Computed values

Cd2SeTe [I-42d], (110) surface, 8.9 Å film | r2SCAN+D3(BJ) | conduction band minimum below the vacuum level 3.98 eV
CuBS2 [I-42d], Ti substituting for Cu, 1 in 10 | HSE06 | calculated largest Eg near the Fermi energy 1.087 eV | calculated E_LUMO − E_HOMO 0.050 eV | net μ_spin per cell 2.98 μ_B | maximum spin magnetic moment on a single atom 1.740 μ_B; vs measured: CuBS2 (I-42d): optical gap = 3.61 eV (at an unstated temperature, by diffuse reflectance, on a powder)
CrPdAu2 [P4/mmm] | r2SCAN | density of states within about 0.4 eV of the Fermi energy 0.616 states/eV per atom | degree of spin polarisation around EF 73.26 % | maximum spin magnetic moment on a single atom 3.888 μ_B
LiAgHgSnS3Te [P1] | PET-OMAD-S+D3(BJ) (machine-learned potential) | average volume per atom 23.8 A^3/atom
Cs2PdCuCl6 [I4/mmm], neutral chlorine vacancy (VCl) (next to 1 Cu and 1 Pd), 30-site supercell | HSE06 | density of states within about 0.4 eV of the Fermi energy 0.185 states/eV per atom
V2WSi2 [P4/mbm], (100) face, film thickness 9.7 Å | r2SCAN+SOC | density of states within about 0.2 eV of the Fermi energy 0.686 states/eV per atom
InAl3P3As [Cm], (010) face, film thickness 7.9 Å | r2SCAN | ionization potential 5.81 eV
TaMoN [P4/nmm], lithium incorporated on the molybdenum sublattice (LiMo), 6.25% Li doping | PBEsol | density of states within about 0.4 eV of the Fermi energy 0.319 states/eV per atom
W2IrRh5 [Amm2] | r2SCAN+rVV10 | density of states within about 0.4 eV of the Fermi energy 0.669 states/eV per atom
Sr2SnTe3 [C2/c] | PET-MAD-S 1.6 (machine-learned potential) | incompressibility 34 GPa
Co2B (dicobalt boride) [I4/mcm] | PBEsol+DMFT | largest lasting magnetic moment of any d shell in the paramagnetic regime 0.460 μ_B | largest instantaneous d-electron local moment 1.494 μ_B
ZrIn2Al [I4/mmm] | r2SCAN | density of states within about 0.2 eV of the Fermi energy 0.319 states/eV per atom | mean Fermi velocity ⟨vF⟩ 6.846 10⁵ m/s
Ge3SiC4 [Pm], neutral carbon vacancy (VC) (site 1 of 4), 32-site supercell | LDA | density of states within about 0.4 eV of the Fermi energy 0.275 states/eV per atom
K2MnCl6 (potassium hexachloromanganate(IV)) [Fm-3m] | N12 | maximum spin magnetic moment on a single atom 2.733 μ_B
gamma-Sr2GeSe4 | PBEsol | heat of formation -1.30 eV per atom
Mg3V2O8 [R-3m] | r2SCAN | average volume per atom 10.9 A^3/atom